First-principles data

## Ba2TiNbO6 (P4/mmm), -2% uniaxial strain along [100]
SevenNet-0 (machine-learned potential) results
E_strained − E_unstrained: 3.880 meV per atom
uniaxial stress (tension positive): -4.570 GPa

## GaAs (Pa-3), on the lattice of InAs
PET-OMAD-S (machine-learned potential) results
bulk elastic modulus: 22 GPa
experiment: unstrained GaAs (F-43m): bulk modulus 76 GPa (polycrystal, 298 K)

## Pt-Au compound PtAu (P-6m2, no. 187), +2.25% isotropic strain within the (0001) plane
PBEsol results
lowest optical-branch frequency at the BZ center (negative for an imaginary mode): 46.02 cm^-1

## KMnAsO4 (Pna2_1, no. 33)
PBE+U results
cell length a: 8.991 Å
lattice parameter b: 10.02 Å
c-axis length: 5.355 Å

## Co (Fm-3m, no. 225), +2.4% isotropic strain within the (001) plane
r2SCAN results
V/N: 11.0 Å^3/atom
experiment: unstrained Co (Fm-3m): volume 11.17 Å³/atom (diffraction)

## Na6AsPSe8 (P-4, no. 81), -1.5% isotropic strain within the (001) plane
HSE06@PBE results
calculated minimum vertical band gap: 1.459 eV

## ordered Ba0.5Ca0.5F2 (P4/mmm, no. 123), +3% isotropic strain within the (001) plane
LDA results
calculated minimum vertical band gap: 6.280 eV

## InLiO (P4/mmm)
LDA results
density of states N(E) averaged over approximately EF ± 0.4 eV: 0.159 states/eV per atom